Computed values

Formula & Symmetry & Case & Method & Volume [Å³ per atom] & measured \\
\hline
BeSe & P4/nmm & - & DFT-LDA & 17.6 & - \\
Ag1 Al2 Co4 Cu1 & Cmmm & - & EAM (force field) & 13.5 & - \\
Mg2LaTaO6 & P21/c & - & MACE-MPA-0+D3(BJ) (machine-learned potential) & 12.4 & - \\
MoSiGe & P3212 & - & AM05 & 13.9 & - \\
GaAl3B2Sb6 & P3m1 & - & r²SCAN & 25.5 & - \\
Cl1 P1 S1 & P3m1 & - & PET-MAD-S 1.6+D3(BJ) (machine-learned potential) & 20.4 & - \\
Ba1 Ca2 Mg1 & P4/mmm & - & DFT-LDA & 36.1 & - \\
Al1 In3 P3 Sb1 & Pm & uniaxial strain ε = -2.4% along [100] & GGA-PBEsol & 25.8 & - \\
Mg2CdZnO4 & P-4m2 & at 6 GPa & PET-OMat-S (machine-learned potential) & 12.7 & - \\
CuAu-ordered In$_{0.5}$Ga$_{0.5}$Sb & - & - & GGA-PBEsol & 31.5 & - \\
Heusler ZrPd$_2$Sn & - & - & r²SCAN & 17.9 & - \\
ordered Sn$_{0.125}$Si$_{0.375}$Ge$_{0.5}$ & P3m1 & - & DFT-LDA & 22.5 & - \\
Hg4 S1 Se1 Te2 & I$\bar{4}$2m & uniaxial strain ε = +1.2% along [110] & r²SCAN & 31.6 & - \\
indium monosulfide & R3m & -3.6% equibiaxial strain in (0001) & r2SCAN+D3(BJ) & 25.1 & unstrained InS (Pnnm): volume 23.29 Å³/atom (diffraction) \\
C1 Hf1 Sb1 Ti1 & P6$_3$mc & - & r2SCAN+rVV10 & 16.0 & - \\
ordered Sn$_{0.25}$Si$_{0.75}$ & P3m1 & uniaxial strain ε = -2% along [0001] & MS2 & 23.1 & - \\